DFT results

crystal  space group  system  functional  volume [Å³/atom]  measured
CAl₄Cl₆O  R3m  P = 0.5 GPa  r2SCAN+D3(BJ)  25.2  -
NbTaC₂  P6̄m2  P = 10 GPa  SCAN  10.7  -
LiHf2N3  P-3m1  -  LDA  11.1  -
Al₅Ti₄Rh  P4/mmm  -  PBEsol  15.3  -
Si₆CSn₄Ge  P1  ε_biax = -1.5% in the (010) plane  LDA  21.0  -
Sn₃Mg  P4/mmm  -  PBEsol  25.0  -
C6H6S6  P21/c  at 1.5 GPa  HSE06+D3  12.6  C6H6S6 (P21/c) at ambient pressure: volume = 14.51 Å³/atom (293 K, diffraction)
Au6InSb  Pmm2  +3% uniaxial strain along [100]  PBEsol  18.5  -